Calculated properties

Crystal & Symmetry & Case & Functional & Result & observed \\
\hline
ordered In$_{0.5}$Ga$_{0.5}$P & Pmmn & - & DFT-PBEsol & theoretical density 4.622 g/cm3; mean nearest-neighbour distance 2.390 Å; unit-cell parameter a 4.224 Å; b-axis length 5.728 Å; c lattice constant 7.322 Å; average P-site bond length (3 nearest neighbors) 2.442 Å & - \\
H$_{2}$NbBiO$_{6}$ & R$\bar{3}$ & - & DFT-PBE & theoretical density 6.763 g/cm3; mean nearest-neighbour distance 1.574 Å; unit-cell parameter a 4.782 Å; c lattice constant 14.88 Å; average H-site bond length (3 nearest neighbors) 1.446 Å & - \\
SnCo$_{2}$LuGe & I4mm & - & DFT-PBE & theoretical density 9.285 g/cm3; mean nearest-neighbour distance 2.490 Å; unit-cell parameter a 4.005 Å; c lattice constant 10.80 Å; average Lu-site bond length (12 nearest neighbors) 3.103 Å & - \\
zinc-blende InP & F-43m & +2% biaxial strain in the (001) plane & DFT-PBE & theoretical density 4.495 g/cm3; mean nearest-neighbour distance 2.597 Å; shortest center-to-vertex distance in the In coordination polyhedron 2.597 Å; longest In bond length in the first coordination shell 2.597 Å; out-of-plane strain normal to (001) -2.131 % & unstrained InP (cubic, F-43m): density 4.79 g/cm³ \\
Cu$_{2}$AgCo & P2/m & - & DFT-PBE & theoretical density 9.194 g/cm3; mean nearest-neighbour distance 2.621 Å; unit-cell parameter a 4.615 Å; b-axis length 2.621 Å; c lattice constant 4.664 Å; interaxial angle β in the conventional cell 109.8 degrees & - \\
MoZrSe$_{2}$Te$_{2}$ & P3m1 & - & PBE+D3(BJ) & theoretical density 6.934 g/cm3; mean nearest-neighbour distance 2.678 Å; unit-cell parameter a 3.528 Å; c lattice constant 13.34 Å; average Zr-site bond length (6 nearest neighbors) 2.777 Å & - \\
Pd$_{2}$SrAs$_{2}$ & I4/mmm & - & DFT (r2SCAN) & theoretical density 7.501 g/cm3; mean nearest-neighbour distance 2.716 Å; unit-cell parameter a 4.396 Å; c lattice constant 10.32 Å; average Sr-site bond length (18 nearest neighbors) 3.431 Å & a = 4.376, c = 10.167 Å (ThCr2Si2-type, collapsed tetragonal, powder XRD) \\
MoWCr2N2 & P4mm & - & DFT-PBE & theoretical density 10.60 g/cm3; mean nearest-neighbour distance 2.051 Å; unit-cell parameter a 2.971 Å; c lattice constant 7.312 Å; average Mo-site bond length (5 nearest neighbors) 2.158 Å & - \\
NbMoN2 & P3m1 & - & DFT-PBEsol & theoretical density 7.320 g/cm3; mean nearest-neighbour distance 1.954 Å; unit-cell parameter a 3.085 Å; c lattice constant 5.967 Å; average Nb-site bond length (4 nearest neighbors) 2.046 Å & - \\
Al$_{3}$CuLa & I4mm & - & DFT-PBE & theoretical density 4.753 g/cm3; mean nearest-neighbour distance 2.610 Å; unit-cell parameter a 4.294 Å; c lattice constant 10.74 Å; average Cu-site bond length (5 nearest neighbors) 2.477 Å & - \\
AlZr$_{3}$C$_{2}$ MAX phase & - & - & DFT-PBEsol & theoretical density 5.768 g/cm3; mean nearest-neighbour distance 2.395 Å; unit-cell parameter a 3.304 Å; c lattice constant 19.78 Å; mean radius of the first coordination shell around the zirconium site 2.303 Å & density 5.77 g/cm³ (theoretical density from lattice parameters), a = 3.333, c = 19.951 Å (XRD) \\
Co$_{3}$Pd & P4/mmm & - & DFT-PBEsol & theoretical density 10.15 g/cm3; mean nearest-neighbour distance 2.464 Å; unit-cell parameter a 2.571 Å; c lattice constant 7.007 Å; average Co-site bond length (12 nearest neighbors) 2.520 Å & - \\
Ga$_{4}$TeSe$_{2}$S & P3m1 & P3m1 order with 12% unlike pairs & PBE+D3(BJ) & theoretical density 4.913 g/cm3; mean nearest-neighbour distance 2.473 Å; unit-cell parameter a 3.816 Å; c lattice constant 31.97 Å & - \\
GePb2 & P-3m1 & - & DFT-PBE & theoretical density 7.322 g/cm3; mean nearest-neighbour distance 2.789 Å; unit-cell parameter a 4.664 Å; c lattice constant 11.73 Å; average Pb-site bond length (4 nearest neighbors) 2.921 Å & - \\
Ni$_{3}$Au & R$\bar{3}$m & - & DFT-PBEsol & theoretical density 12.52 g/cm3; mean nearest-neighbour distance 2.473 Å; unit-cell parameter a 2.636 Å; c lattice constant 24.68 Å; average Ni-site bond length (12 nearest neighbors) 2.574 Å & - \\
WN & P6$_{3}$mc & - & DFT (r2SCAN) & theoretical density 13.97 g/cm3; mean nearest-neighbour distance 1.999 Å; unit-cell parameter a 2.902 Å; c lattice constant 6.448 Å; average W-site bond length (4 nearest neighbors) 2.056 Å & WN (phase not stated): density 15940 kg/m³ \\
Al$_{3}$P$_{3}$As$_{8}$ & P$\bar{6}$ & - & DFT-PBEsol & theoretical density 3.690 g/cm3; mean nearest-neighbour distance 2.361 Å; unit-cell parameter a 10.53 Å; c lattice constant 3.622 Å; average P-site bond length (5 nearest neighbors) 2.636 Å & - \\
ZnSiN$_{2}$ & P$\bar{6}$m2 & - & PBE+D3(BJ) & theoretical density 4.367 g/cm3; mean nearest-neighbour distance 1.813 Å; unit-cell parameter a 3.140 Å; c lattice constant 5.411 Å; average Si-site bond length (3 nearest neighbors) 1.813 Å & - \\
In$_{2}$CO & Imma & - & DFT-PBE & theoretical density 7.715 g/cm3; mean nearest-neighbour distance 2.361 Å; unit-cell parameter a 6.775 Å; b-axis length 9.748 Å; c lattice constant 6.717 Å & - \\
Tl5AlBi6 & I4/mmm & - & DFT-PBEsol & theoretical density 10.93 g/cm3; mean nearest-neighbour distance 3.383 Å; unit-cell parameter a 4.784 Å; c lattice constant 30.59 Å; average Al-site bond length (10 nearest neighbors) 3.384 Å & - \\
MnP & Pnma & - & DFT-PBEsol & theoretical density 6.226 g/cm3; mean nearest-neighbour distance 2.242 Å; unit-cell parameter a 5.143 Å; b-axis length 3.074 Å; c lattice constant 5.797 Å; average P-site bond length (8 nearest neighbors) 2.371 Å & density 5.776 g/cm³ (X-ray), a = 5.916 Å (orthorhombic, distorted NiAs type (Pbnm setting), single crystal, Pbnm setting, on the paper's own axes) \\
CdZnS2 & P-4m2 & - & DFT-PBE & theoretical density 4.370 g/cm3; mean nearest-neighbour distance 2.422 Å; unit-cell parameter a 4.000 Å; c lattice constant 5.747 Å; average S-site bond length (4 nearest neighbors) 2.465 Å & - \\
MoGe & P2$_{1}$3 & - & DFT-PBEsol & theoretical density 9.256 g/cm3; mean nearest-neighbour distance 2.485 Å; unit-cell parameter a 4.946 Å; average Mo-site bond length (13 nearest neighbors) 2.830 Å & - \\
CoRhAl2 & Imm2 & - & DFT-PBE & theoretical density 7.100 g/cm3; mean nearest-neighbour distance 2.496 Å; unit-cell parameter a 4.147 Å; b-axis length 5.878 Å; c lattice constant 12.42 Å; mean radius of the first coordination shell around the rhodium site 2.637 Å & - \\